Measurements on V3Se4 (C2/m) find a = 13.247, b = 3.463, c = 6.204 Å (single crystal, single-crystal structure refinement, on the paper's own axes). r2SCAN gives V3Se4 [C2/m] an a-axis lattice constant of 13.42 Å, a lattice constant b of 3.424 Å, a c-axis lattice parameter of 6.159 Å, a density ρ of 6.111 g cm⁻³, an average nearest-neighbor distance of 2.490 Å and a lattice angle β of the conventional cell of 115.8 °.

HSE06 gives K2VCl3F [Immm] (remark: not the ground state) an a-axis lattice constant of 4.159 Å, a lattice constant b of 5.002 Å, a c-axis lattice parameter of 16.10 Å, a density ρ of 2.523 g cm⁻³, an average nearest-neighbor distance of 2.570 Å and a shortest interatomic distance of 2.080 Å.

r2SCAN predicts that ordered Cs1.5Na1.5As [R-3m] has an a-axis lattice constant of 6.736 Å, a c-axis lattice parameter of 24.92 Å, a density ρ of 3.142 g cm⁻³, an average nearest-neighbor distance of 3.192 Å and a mean Na–neighbor distance (2 nearest neighbors) of 2.840 Å.

Experiment gives CaV2O6 (C2/m) a = 10.049, b = 3.671, c = 7.033 Å (powder XRD, on the paper's own axes). r2SCAN gives CaV2O6 [C2/m] an a-axis lattice constant of 10.13 Å, a lattice constant b of 3.636 Å and a c-axis lattice parameter of 7.130 Å.

PBEsol predicts that a slab model of the (010) surface of CrIrNi (thickness ≈ 8 Å, indices referred to the ordered cell) has an a-axis lattice constant of 4.447 Å, a lattice constant b of 4.451 Å, an average nearest-neighbor distance of 2.466 Å and a separation of the outermost nuclei along the surface normal of 6.185 Å.

r2SCAN predicts that Cu7Ge [Fm-3m] has an a-axis lattice constant of 7.243 Å.

r²SCAN+D3(BJ) gives Te substituting for Se (site 7 of 8) in HfZr2TiSe8 [P3m1] (1 in 32) an a-axis lattice constant of 3.730 Å, a c-axis lattice parameter of 24.66 Å, a mean dopant–neighbour distance over the 3 closest atoms of 2.862 Å and an atomic volume change ΔΩ/Ω0 of 0.830 %.

r2SCAN predicts that Ge5Si7 [P-4m2] has an a-axis lattice constant of 3.911 Å and a c-axis lattice parameter of 16.57 Å.